B2 LaTl: theory against experiment

### Volume
| source | value | notes |
|---|---|---|
| PET-OMat-S (machine-learned potential) | 31.75 Å³/atom | calculated |
| PET-OMAD-S (machine-learned potential) | 29.79 Å³/atom | calculated |
| r2SCAN+rVV10 | 30.84 Å³/atom | calculated |
| PBE | 31.86 Å³/atom | calculated |
| PBEsol | 30.09 Å³/atom | calculated |
| LDA | 29.09 Å³/atom | calculated |
| r2SCAN | 31.46 Å³/atom | calculated |
| vdW-DF | 33.66 Å³/atom | calculated |
| experiment | 30.49 Å³/atom | diffraction |

### Lattice constant a
| source | value | notes |
|---|---|---|
| PBEsol | 3.919 Å | calculated |
| r2SCAN | 3.978 Å | calculated |
| experiment | 3.91 Å | CsCl type |
| experiment | 3.922 Å | CsCl type, 298 K |